First-principles data

According to PBEsol, In2Ga3AlAs6 in P-4m2 (remark: without LO-TO splitting) has a highest Γ-point phonon frequency of 363 1/cm.
At the PET-OMAD-S (machine-learned potential) level, TiNb2Ru2N5 in P3m1 (remark: without LO-TO splitting) shows a highest Γ-point phonon frequency of 621 1/cm.
At the PBEsol level, Sn$_4$S$_5$ in I4/m, no. 87 (remark: without LO-TO splitting) shows a highest Γ-point phonon frequency of 202 1/cm.
According to PBEsol, Cd3Hg2S5 in R3m (remark: without LO-TO splitting) has a highest Γ-point phonon frequency of 292 1/cm.
According to PBEsol, PbGe$_3$Si$_2$N$_8$ in R-3m, no. 166 (remark: without LO-TO splitting) has a highest Γ-point phonon frequency of 813 1/cm.
At the r²SCAN+rVV10 level, Zr$_2$VSe$_3$Te$_3$ in P3m1, no. 156 (remark: without LO-TO splitting) shows a highest Γ-point phonon frequency of 259 1/cm.
At the LDA level, Hf$_2$MoNi in P4/mmm, no. 123 (using the Hf$_2$MoPd cell parameters) (remark: doubtful: differences from other cells or methods may come from unequal k-meshes, smearings or other settings; without LO-TO splitting) shows a highest Γ-point phonon frequency of 189 1/cm.
At the PET-OMAD-S (machine-learned potential) level, Ti$_3$Ir$_2$Ga$_3$ in P-62m, no. 189 (remark: without LO-TO splitting) shows a highest Γ-point phonon frequency of 309 1/cm.
According to r²SCAN+D3(BJ), ZrPtSe$_3$Te in P3m1, no. 156 (remark: without LO-TO splitting) has a highest Γ-point phonon frequency of 255 1/cm.
According to r²SCAN, KAgH$_2$F$_4$ in I422, no. 97 (remark: without LO-TO splitting) has a highest Γ-point phonon frequency of 1314 1/cm.
At the PBEsol level, MgIr$_4$Zn$_2$Ga in P4/mmm, no. 123 (remark: without LO-TO splitting) shows a highest Γ-point phonon frequency of 349 1/cm.
According to SevenNet-0 (machine-learned potential), Ge$_2$AlTaO$_6$ in Pmm2, no. 25 (remark: without LO-TO splitting) has a highest Γ-point phonon frequency of 776 1/cm.
According to r²SCAN, FePtAl$_2$ in P4/mmm, no. 123 (remark: without LO-TO splitting) has a highest Γ-point phonon frequency of 462 1/cm.
According to PBEsol, InGaAl3Sb5 in Imm2, #44 (remark: without LO-TO splitting) has a highest Γ-point phonon frequency of 327 1/cm.
According to HSE06, LaSc$_2$Ga$_2$ in I4/mmm, no. 139 (remark: without LO-TO splitting) has a highest Γ-point phonon frequency of 237 1/cm.
According to SevenNet-l3i5 (machine-learned potential), HgZnPb$_2$Bi$_4$ in I-4, no. 82 (using the HgZnSn$_2$Bi$_4$ cell parameters) (remark: without LO-TO splitting) has a highest Γ-point phonon frequency of 144 1/cm.
At the HSE06 level, TaNbRu$_4$Pt$_2$ in I4/mmm, no. 139 (remark: without LO-TO splitting) shows a highest Γ-point phonon frequency of 255 1/cm.
According to HSEsol, VCo in Pm-3m (remark: without LO-TO splitting) has a highest Γ-point phonon frequency of 263 1/cm.
At the PBEsol level, HfZrO$_4$ (hafnium zirconate) in Pmn2$_1$, no. 31 (uniaxially strained by -3% along [100]) (remark: without LO-TO splitting) shows a highest Γ-point phonon frequency of 693 1/cm.
At the r²SCAN level, In2Ti2O7 in C2/m (-2% biaxial strain in the (001) plane) (remark: without LO-TO splitting) shows a highest Γ-point phonon frequency of 906 1/cm.
According to PET-MAD-S 1.6 (machine-learned potential), MgGa2GeN4 in I-4 (remark: without LO-TO splitting) has a highest Γ-point phonon frequency of 711 1/cm.
According to r²SCAN, ZnZrPbO$_5$ in P-1, no. 2 (remark: without LO-TO splitting) has a highest Γ-point phonon frequency of 706 1/cm.
According to PBEsol, Ba$_2$Sr$_2$Cu in P4/mmm, no. 123 (remark: without LO-TO splitting) has a highest Γ-point phonon frequency of 139 1/cm.
At the PET-OMAD-S (machine-learned potential) level, AgCu2Al in P4/mmm (remark: without LO-TO splitting) shows a highest Γ-point phonon frequency of 263 1/cm.
At the SevenNet-l3i5 (machine-learned potential) level, VAu$_3$ in Pm-3m, no. 221 (remark: without LO-TO splitting) shows a highest Γ-point phonon frequency of 121 1/cm.
At the HSE06 level, YGaH$_6$ in R-3m, no. 166 (biaxially strained by -1% in the (0001) plane) (remark: without LO-TO splitting) shows a highest Γ-point phonon frequency of 1645 1/cm.
At the r²SCAN+rVV10 level, TcNiPdSe$_6$ in P312, no. 149 (remark: without LO-TO splitting) shows a highest Γ-point phonon frequency of 250 1/cm.
At the Tersoff (force field) level, Ge$_7$Si$_3$ in R3m, no. 160 (remark: without LO-TO splitting) shows a highest Γ-point phonon frequency of 499 1/cm.
According to r²SCAN, MoRu3Al2 in P4/mmm (remark: without LO-TO splitting) has a highest Γ-point phonon frequency of 353 1/cm.
According to r²SCAN, Ba$_2$SrIn$_2$O$_6$ in C2/m, no. 12 (remark: without LO-TO splitting) has a highest Γ-point phonon frequency of 668 1/cm.
At the r²SCAN level, CaV$_2$O$_6$ (calcium metavanadate) in C2/m, no. 12 (biaxially strained by -4.5% in the (001) plane) (remark: without LO-TO splitting) shows a highest Γ-point phonon frequency of 1009 1/cm. In experiments on unstrained CaV2O6 (C2/m), the highest zone-centre phonon is 958 cm⁻¹ (powder, Raman spectroscopy).
At the r²SCAN level, Cs6OPo2 in P-3m1 (remark: without LO-TO splitting) shows a highest Γ-point phonon frequency of 212 1/cm.